DFT results

trigonal Al2SrSi2 in No. 164
functional: PBEsol
a: 4.175 Å
lattice constant c: 7.323 Å
density ρ: 2.970 g cm⁻³
nearest-neighbor distance averaged over all atoms: 2.642 Å
experimental value: a = 4.183, c = 7.41 Å (single crystal, 90 K, single-crystal diffraction)

orthorhombic HfGe3O8 in No. 71
functional: PBEsol
mean Hf–neighbor distance (6 nearest neighbors): 2.037 Å

Ca2ZnN2 in I4/mmm
functional: PBEsol
hole effective mass (harmonic mean over directions): 0.766 mₑ
G_VRH: 48.14 GPa
Hill Young's modulus EH: 122.2 GPa
elastic tensor component C11: 161.2 GPa
elastic tensor component C12: 35.73 GPa

wurtzite germanium carbide in No. 186, +2% equibiaxial strain in (0001)
functional: PBEsol
E_strained − E_unstrained: 13.32 meV per atom
average of the two in-plane principal stresses (tension taken as positive): 9.193 GPa